Q: What does GGA-PBE give for ordered In₀.₅Ga₀.₅P₀.₅Sb₀.₅ [Pmm2, no. 25] ((001) in-plane biaxial strain of -0.8%)?
A: The cell volume per atom is 27.9 Å^3/atom.

Task: estimate the PET-OMat-S+D3(BJ) (machine-learned potential) result for Ca₃Ag₃As₂P [P6̄2c, no. 190].
Answer: cell volume per atom 20.2 Å^3/atom

Task: estimate the optB88-vdW result for LuNi₂Ga₂C [I4/mmm, no. 139].
Answer: cell volume per atom 15.0 Å^3/atom

Task: estimate the PET-OMat-S (machine-learned potential) result for ordered Sn₀.₅Ge₀.₅Se₀.₂₅Te₀.₇₅ [Cm, no. 8] (+0.75% [001] uniaxial strain).
Answer: cell volume per atom 29.9 Å^3/atom

Q: What does MS2 give for VHfCN [P4/mmm, no. 123]?
A: The cell volume per atom is 10.5 Å^3/atom.

Experimentally, unstrained GaN (P63mc) has a volume of 11.52 Å³/atom (diffraction).
Q: What does Stillinger-Weber (force field) give for wurtzite GaN [P63mc] (-1% uniaxial strain along [0001])?
A: The cell volume per atom is 11.4 Å^3/atom.

Task: estimate the PBE+D3(BJ) result for In4Ga4SSe7 [P3m1].
Answer: cell volume per atom 26.5 Å^3/atom

Q: What does PET-OMat-S+D3(BJ) (machine-learned potential) give for In3Sb3SeTe8 [Cm] (+0.8% biaxial strain in the (001) plane)?
A: The cell volume per atom is 30.1 Å^3/atom.

Measurements on unstrained Ru (P63/mmc) find a volume of 13.57 Å³/atom (diffraction).
Q: What does GGA-PBE give for hcp ruthenium ((101̄0) in-plane biaxial strain of -0.8%)?
A: The cell volume per atom is 13.6 Å^3/atom.

Q: What does PET-OMat-S (machine-learned potential) give for ordered Ta₀.₅Nb₀.₅P [C2, no. 5] ((010) in-plane biaxial strain of +0.5%)?
A: The cell volume per atom is 16.1 Å^3/atom.

In experiments on unstrained Na2CO3 (C2/m), the volume is 11.52 Å³/atom (diffraction).
Task: estimate the GGA-PBE result for natrite (sodium carbonate) ((010) in-plane biaxial strain of +1%).
Answer: cell volume per atom 12.2 Å^3/atom

Task: estimate the GFN1-xTB (tight binding) result for ordered Sn₀.₅Si₂Ge₁.₅C [Cm, no. 8] (+1% [001] uniaxial strain).
Answer: cell volume per atom 18.2 Å^3/atom

In the lab, ReB2 (P63/mmc) shows a volume of 9.08 Å³/atom (diffraction).
Q: What does DFT-LDA give for hexagonal rhenium diboride?
A: The cell volume per atom is 8.8 Å^3/atom.

Task: estimate the SevenNet-l3i5 (machine-learned potential) result for zinc silicon nitride [R3̄m, no. 166].
Answer: cell volume per atom 8.9 Å^3/atom

In experiments on TaS2 (Fmm2), the volume is 35.06 Å³/atom (diffraction).
Task: estimate the DFT-LDA result for 1T-tantalum disulfide.
Answer: cell volume per atom 18.0 Å^3/atom

Q: What does PBE+D4 give for Ba₄As₃ [I4̄3d, no. 220] (-4.5% [001] uniaxial strain)?
A: The cell volume per atom is 34.8 Å^3/atom.